{"formula": "ruthenium metal (Ru)", "sg": "Im-3m, No. 229", "xc": "EAM (force field)", "mean atomic volume [A^3/atom]": 13, "measured": "Ru (P63/mmc): volume = 13.57 Å³/atom (diffraction)"}